Calculated properties

[LAK] BiKLa (I4/mmm) (remark: doubtful: it includes the strain energy of another functional's geometry): ΔEf = -0.63 eV per atom
[DFT-PBE] GeO4Si (P21), +3% isotropic strain within the (001) plane (remark: doubtful): orientationally averaged effective hole mass (harmonic average) = 2.844 m_0
[DFT-PBE] CsLiO6Ta2 (Fm-3m) (remark: doubtful: it includes the strain energy of another functional's geometry): ΔEf = -2.49 eV per atom
[PBE+D3] SnO2 (P63mc), +3% biaxial strain in the (0001) plane: V/N = 13.3 Å³/atom [expt.: unstrained SnO2 (P42/mnm): volume = 11.92 Å³/atom (diffraction)]